Simulation summary

ScCu2InO4 (P-3m1) by r2SCAN meta-GGA → electron effective mass m* 0.52 m₀
hexagonal close-packed Li, +3.6% (11-20) biaxial strain by MEAM (force field) → softest optical mode frequency at q = 0 (negative if unstable) 101.0 1/cm
monoclinic lanthanum yttrium scandium oxide (LaYSc2O6) (Cm), +2.25% [100] uniaxial strain, lateral dimensions fixed by DFT (PBEsol) → electron effective mass m* 1.47 m₀
B2 RuTi (Pm-3m) by PET-MAD-S 1.6 (machine-learned potential) → K_0 167 GPa
Ag2CuSn (Pmm2) by DFT (PBEsol) → average volume per atom 16.8 Å^3/atom
C40 CrSi2, at a pressure of 3 GPa by GW (G₀W₀@PBE) → calculated electronic band gap 0.47 eV [experiment: CrSi2 (hexagonal C40, P6222) at ambient pressure: band gap 0.4 eV (quoted from earlier experiments)]
orthorhombic Ga3PAsSb (Imm2), +1% (001) biaxial strain by DFT (PBEsol) → a 4.097 Å, lattice constant b 4.098 Å, c 17.04 Å, density ρ 5.070 g/cm3, average nearest-neighbour interatomic distance 2.465 Å, d_min(Ga–first shell) 2.416 Å
orthorhombic scandium tantalum oxide (ScTaO4) (Cmmm) by GW (G₀W₀@PBE) → calculated electronic band gap 4.01 eV
CdZn3SSe3 (R3m), -2% uniaxial strain along [1-100] by r2SCAN meta-GGA → m_h* (harmonic average over directions) 0.328 m₀, strain energy 2.097 meV/atom, uniaxial tensile stress (negative in compression) -1.394 GPa
orthorhombic ordered In0.75Ga0.25Sb0.25As0.75 (Pmm2) by r2SCAN meta-GGA → longest center-to-vertex distance in the As coordination polyhedron 2.654 Å
trigonal hafnium molybdenum chromium nitride (Hf3Mo2CrN6) (P3m1), uniaxially strained by +2% along [11-20] by r2SCAN meta-GGA (remark: not the ground state) → near-Fermi-level density of states (DOS, window half-width ≈ 0.4 eV) 0.336 states/eV per atom, spin polarisation of the electronic states near the Fermi level 3.37 %, largest on-site spin moment 2.128 μB
Pb2ZrSnO6 (P4/mmm), on the lattice of Ba2ZrSnO6 by SevenNet-0 (machine-learned potential) → softest optical mode frequency at q = 0 (negative if unstable) -123.3 1/cm
L-SbOF (Pnma) by DFT-LDA → calculated direct gap E_g,dir 3.377 eV
trigonal ordered Ge0.25Si0.75O2 (P3), -1.2% (0001) biaxial strain by rigid-ion Morse (force field) → strain energy 2.138 meV/atom, direction-averaged in-plane stress σ_ip (positive for tension) -1.496 GPa
hexagonal potassium phosphide (K3P) (P63/mmc) by PET-OMAD-S (machine-learned potential) → K_0 14 GPa
SnPt2S2Te3Se, 2D sheet, uniaxially strained by +2.4% along a shortest lattice vector by r2SCAN meta-GGA → strain energy 5.132 meV/atom, in-plane uniaxial stress (+ tensile, − compressive) 1.653 N/m
tetragonal barium lead tin oxide (Ba2PbSnO6) (P4/mmm) by SevenNet-l3i5 (machine-learned potential) → modulus of rigidity (Hill average) 71.58 GPa, Hill Young's modulus E_H 178.0 GPa, elastic modulus C11 222.1 GPa, elastic modulus C12 62.67 GPa, elastic modulus C13 62.95 GPa, elastic modulus C33 220.4 GPa
trigonal zirconium platinum sulfide (ZrPtS4) (P3m1) by DFT (PBE) → m_h* (harmonic average over directions) 1.180 m₀
rhombohedral potassium bromide (K2Br3) (R-3c) by DFT (PBEsol) → enthalpy of formation -1.31 eV per atom
TaNbC (Pm) by PET-OMat-S (machine-learned potential) → enthalpy of formation -0.57 eV per atom
Bi5Sb3Se12 (Pm) by r2SCAN+D3(BJ) → a 11.53 Å, lattice constant b 4.071 Å, c 11.97 Å, density ρ 6.970 g/cm3, average nearest-neighbour interatomic distance 2.726 Å, lattice angle β of the conventional cell 90.16 °
orthorhombic manganese cobalt nickel phosphide (Mn2CoNiP2) (Pmn21), +1.5% (001) biaxial strain by DFT (PBEsol) → calculated electronic band gap 0.00 eV
monoclinic ordered Ta0.5Nb1.5CN (Cm), uniaxially strained by +1% along [010] by DFT-LDA → a 10.71 Å, lattice constant b 3.643 Å, c 6.257 Å, density ρ 8.566 g/cm3, average nearest-neighbour interatomic distance 2.080 Å, d_min(C–first shell) 2.099 Å
trigonal ordered Sn0.25Ge0.25Si0.5S2 (P3) by r2SCAN meta-GGA → enthalpy of formation -0.32 eV per atom